ordered Zn0.5Cd0.5Te (#115)
functional: DFT (PBEsol)
calculated widest gap near the Fermi level: 1.097 eV
calculated gap between filled and empty levels: 1.097 eV

(001) AlPO4 surface (#4), 9.0 Å film
functional: DFT (PBE)
surface energy: 0.93 J/m²

ZrSnS4 (#10), atomically thin sheet, 3 layers
functional: rVV10
ionization potential: 6.65 eV

Ga2AlAsSb2 (#22)
functional: DFT (PBEsol)
density of states within about 0.4 eV of the Fermi level: 0.367 states/eV per atom

(110) NbP surface (#109), 7.0 Å film
functional: DFT (PBEsol)
surface energy: 2.52 J/m²

(110) CrB4 surface (#71), 4.8 Å film
functional: BLYP
remark: doubtful
work function: 4.84 eV

L10 FePt (P4/mmm), (101) surface, 8.7 Å film
functional: DFT (PBE)
net magnetic moment: 1.68 μB per atom

(11-20) CoNiCu surface (#156), 3.8 Å film
functional: DFT (PBE)
work function: 4.41 eV

tetragonal WO3 (P4/ncc), (100) surface, 10.5 Å film
functional: DFT (PBEsol)
mean distance to the nearest neighbour: 1.797 Å
distance between the film's outermost nuclei: 10.58 Å
shortest distance between two atoms: 1.714 Å

(11-20) AuCuSn2 surface (#164), 8.6 Å film
functional: DFT (PBE)
surface energy: 0.69 J/m²

CdSn5O6 (#6), atomically thin sheet, 2 layers
functional: PBE+D3(BJ)
mean distance to the nearest neighbour: 2.179 Å
height between the outermost atoms: 7.079 Å
mean spacing of the layers: 4.715 Å

stishovite (SiO2), (110)-oriented surface, 6.0 Å film
functional: HSE06 hybrid DFT
calculated band gap: 5.81 eV
expt.: bulk SiO2 (P42/mnm): optical gap 8.75 eV (single crystal, 290 K, optical absorption threshold)

Pt5Ga3 (#65), Si substitutional on Ga (next to 2 Ga and 10 Pt), 1 in 12
functional: vdW-DF-cx
remark: doubtful: it includes the strain energy of another functional's geometry
substitution energy: 0.58 eV

YScN2, (100) slab, about 8 Å thick ({110} on the underlying cubic axes)
functional: HSE06 hybrid DFT
calculated smallest direct gap: 0.777 eV

ZrSeTe (#156), atomically thin sheet, 5 layers
functional: r2SCAN+D3(BJ)
work function: 4.99 eV

(0001) layered hexagonal AlN surface (#194), 6.3 Å film
functional: PET-OMat-S (machine-learned potential)
surface energy: 0.75 J/m²